Simulation summary

Ge2SSe (Pmc21, No. 26)
functional: HSE06@PBE
remark: doubtful: the k-points may have missed a band edge, or a crossing of bands
computed energy band gap: 1.62 eV
measured: Ge2SSe (alloy, Pnma): band gap 1.28 eV (optical absorption)

WSeTe (R3m, No. 160), two-dimensional structure, number of layers: 3
functional: B3LYP
computed energy band gap: 1.11 eV

Li2TaNbO6 (R3, No. 146)
functional: PW91
computed energy band gap: 3.59 eV

Cd3SeTe2 (I-4m2, No. 119), (100)-oriented surface, 6.7 Å thick
functional: PBE+D3(BJ)
computed energy band gap: 1.38 eV

rhombohedral dibismuth triselenide, two-dimensional structure, number of layers: 3
functional: rev-vdW-DF2
computed energy band gap: 0.40 eV
measured: Bi2Se3 (tetradymite-type layered, R-3m): optical gap 0.82 eV (few layers, film, 2 layers, optical absorption)

6R-CaSi2 (R-3m), (11-20) surface, 9.7 Å film
functional: DFT-PBE
computed energy band gap: 0.00 eV
measured: bulk CaSi2 (6-layer polytype, R-3m): band gap 0 eV (metallic, no gap)

TiVSi4 (P21/m), (010) surface, 7.1 Å film
functional: LDA (VWN)
computed energy band gap: 0.00 eV

rhombohedral barium metatitanate
functional: r2SCANh
computed energy band gap: 3.71 eV
measured: BaTiO3 (phase not stated): band gap 3.41 eV (polycrystal, thermal gap extrapolated to 0 K from high-temperature redox enthalpies, high-temperature equilibrium conductivity)

t-zirconium(IV) oxide, (100)-oriented surface, 5.4 Å thick
functional: DFT-PBE
computed energy band gap: 2.65 eV
measured: bulk ZrO2 (tetragonal, P42/nmc): band gap 5.8 eV

KInS2 (I-42d, No. 122), (110)-oriented surface, 7.6 Å thick
functional: HSE06@PBE
computed energy band gap: 3.17 eV

2H-tungsten(IV) telluride (P63/mmc, No. 194)
functional: HSE06@PBE
computed energy band gap: 1.17 eV
measured: WTe2 (1T', 6-layer polytype): band gap 0.06 eV (quantum spin Hall monolayer on bilayer graphene/6H-SiC, ARPES)

anti-CdCl2-type dicesium oxide (R-3m, No. 166)
functional: BLYP
remark: doubtful: it relaxed to a cell whose proportions differ from the given one's by over 8%
computed energy band gap: 0.44 eV
measured: band gap 2.0 eV (approximate)